Compound	Space group	Case	Method	Cell volume per atom [Å^3/atom]	expt.
potassium sodium chloride K4NaCl5	C2/m, no. 12	(001)-plane biaxial strain: +1%	GGA-PBE	30.5	-
Sc2Ge2Se5	P-3m1, no. 164	-	LDA	22.0	-
lead hafnium zirconium sulfide Pb3HfZr2S9	Cmmm, no. 65	-	r²SCAN	25.2	-
magnesium cadmium zinc selenide Mg2CdZnSe4	Cm, no. 8	-	GGA-PBE	26.8	-
La2Cl3I3	Amm2, no. 38	-0.75% strain applied along the [100] axis	MACE-MPA-0+D3(BJ) (machine-learned potential)	31.7	-
hafnium zirconium tin sulfide HfZrSn2S8	Pm, no. 6	-	PBE+D3(BJ)	22.3	-
vanadium platinum selenide VPt3Se8	P-3m1, no. 164	+1% strain applied along the [1-100] axis	PBE+D3(BJ)	20.0	-
gallium aluminum nitride Ga4AlN5	R3m, no. 160	-	optB88-vdW	11.6	-
Cu-Ag-Sn compound Cu2AgSn	Fm-3m, no. 225	-	GGA-PBEsol	15.3	-
Ga5PAs4	I-4, no. 82	-	LDA	21.6	-
beryllium magnesium oxide Be3MgO4	Pm, no. 6	-	GGA-PBEsol	8.1	-
fcc Ca	Fm-3m, no. 225	at p = 2 GPa	GGA-PBE	38.3	Ca (Fm-3m) at ambient pressure: volume 43.93 Å³/atom (298 K, diffraction)